DFT-PBEsol predicts that the (100) facet of orthorhombic ordered Zr<sub>0.5</sub>Ti<sub>0.5</sub>Si (Pmn2<sub>1</sub>) (3.7 Å film) has a mean distance to the nearest neighbour of 2.506 Å, a distance between the film's outermost nuclei of 2.094 Å and a shortest distance between two atoms of 2.395 Å. DFT-PBEsol predicts that the (11-20) surface of Co2PBr (P-6m2) (8.1 Å film) has a calculated band gap of 0.0 eV. PBE+D2 predicts that ZrTi3Si4 (Pm) (remark: doubtful: it includes the strain energy of another functional's geometry) has a formation energy of -0.8 eV/atom. DFT (LDA) predicts that the (11-20) facet of rhombohedral ZnGePAs (R3m) (7.8 Å film) has an electron affinity of 4.9 eV. TPSS predicts that the (001) facet of cubic SnS<sub>2</sub> (Fd-3m) (13.2 Å film) has a calculated smallest direct gap of 0.953 eV. In experiments on bulk SnS2 (P-3m1), the smallest direct gap is 2.88 eV (optical measurement). DFT-PBE predicts that the (110) surface of MoRu2Al (Fm-3m) (4.3 Å film) (remark: doubtful: it includes the strain energy of another functional's geometry) has a surface energy of 2.1 J/m2. vdW-DF gives monoclinic SnPtS<sub>4</sub> (C2/m) a bulk modulus of 32 GPa. PET-OMAD-S (machine-learned potential) gives cubic SnPb<sub>3</sub>Se<sub>4</sub> (Pm-3m) a bulk modulus of 48 GPa.